{"compound": "corundum-type indium oxide", "system": "(0001)-oriented surface, 4.8 Å thick layer", "experimental value": "bulk In2O3 (corundum (α), R-3c): optical gap 3.7 eV", "method": "DFT (PBE)", "computed band gap E_g [eV]": 1.25}
{"compound": "Ca₂OsH₆", "space_group": "Fm3̄m", "system": "(111)-oriented surface, 12.4 Å thick layer", "method": "PBE0@PBE", "computed band gap E_g [eV]": 4.52}
{"compound": "HfTaN₂", "space_group": "Amm2", "system": "V_Hf (q = 0) center (site 1 of 2), 36-site supercell, all Δμ = 0 relative to the elemental phases", "method": "DFT (r2SCAN)", "remark": "doubtful: it includes the strain energy of another functional's geometry", "energy of formation [eV]": 2.26}
{"compound": "Ba₃NP", "space_group": "Pm3̄m", "method": "DFT (r2SCAN)", "volume [A^3/atom]": 31.1}
{"compound": "Nb4RuAlC2", "space_group": "P-3m1", "method": "DFT (PBE)", "average DOS within approximately ±0.4 eV of the Fermi level [states/eV per atom]": 0.505}
{"compound": "VNbN₂", "space_group": "P6̄m2", "method": "DFT (PBEsol)", "volume [A^3/atom]": 9.5}
{"compound": "beta-gallium(II) sulfide", "space_group": "P6₃/mmc", "system": "atomically thin sheet, number of layers: 1", "experimental value": "bulk GaS (P63/mmc): smallest direct gap 3.05 eV", "method": "revPBE+D3(BJ)", "remark": "doubtful: the cell isn't fully relaxed", "computed smallest direct gap [eV]": 2.836}
{"compound": "silver (Ag)", "space_group": "R3̄m", "system": "(0001)-oriented surface, 7.0 Å thick layer", "method": "DFT (PBE)", "remark": "doubtful", "average DOS within approximately ±0.2 eV of the Fermi level [states/eV per atom]": 0.305}